Simulation summary

r2SCAN+SOC predicts that Zr4BN3 in No. 221 has a volume of 12.6 Å³/atom. PET-OMAD-S (machine-learned potential) gives Mo2Ni in No. 140 a volume of 13.8 Å³/atom. r²SCAN predicts that InSc2Al4N7 in No. 160 has a volume of 12.3 Å³/atom. MACE-MPA-0 (machine-learned potential) gives LiTlO in No. 59 (remark: doubtful: it relaxed to a cell whose proportions differ from the given one's by over 8%) a volume of 19.3 Å³/atom. PBEsol gives Sc3Mn2PtGe3 in No. 38 (collinear AFM, moments changing sign from one (010) plane to the next) a volume of 16.1 Å³/atom. PBEsol predicts that Nb7Ni in No. 166 (uniaxial strain ∥ [11-20]: +1%) has a volume of 16.7 Å³/atom. r²SCAN gives Pt2SiSn in No. 43 a volume of 17.8 Å³/atom. rev-vdW-DF2 predicts that P4Te3 in No. 166 has a volume of 22.6 Å³/atom. r²SCAN predicts that Au3VTe4 in No. 111 has a volume of 27.6 Å³/atom. When unstrained Li2TiF6 (P42/mnm) is measured, the volume is 10.64 Å³/atom (diffraction). PBEsol gives lithium hexafluorotitanate in No. 136 (+0.8% (100) biaxial strain) a volume of 10.7 Å³/atom. r2SCAN+D3(BJ) gives C18H12Br4 in No. 2 a volume of 12.6 Å³/atom. PBEsol predicts that Ru2As2TeSe in No. 2 (under an applied pressure of 4 GPa) has a volume of 18.1 Å³/atom. As measured, HfPo (P63/mmc) has a volume of 23.95 Å³/atom (diffraction). r2SCAN+SOC predicts that HfPo in No. 194 has a volume of 25.8 Å³/atom. TM gives Ta3Ag2 in I4/mmm a volume of 17.3 Å³/atom. HSE06 predicts that Rb2K2AuBr2Cl in No. 10 has a volume of 39.3 Å³/atom. PBEsol gives SnZrO3 in P4mm (-1% uniaxial strain along [110]) a volume of 14.1 Å³/atom. PET-MAD-S 1.6 (machine-learned potential) predicts that dipotassium pentaselenide in No. 12 has a volume of 29.4 Å³/atom. PET-OMAD-S (machine-learned potential) gives Zr4TaC3N2 in No. 166 a volume of 12.0 Å³/atom. r²SCAN predicts that RbGaP in C2/m has a volume of 25.6 Å³/atom. PBEsol gives Hf4Al3 in No. 191 (+4.5% (0001) biaxial strain) a volume of 19.9 Å³/atom. r²SCAN gives Ba2Zn2Se3S in No. 12 a volume of 34.6 Å³/atom. MACE-MPA-0 (machine-learned potential) predicts that Sn3Pb5O8 in Cm has a volume of 21.0 Å³/atom. r²SCAN predicts that YZr2Co4Zn in R-3m has a volume of 15.7 Å³/atom. r2SCAN+D4 gives C8H6Cl4 in P-1 a volume of 13.4 Å³/atom.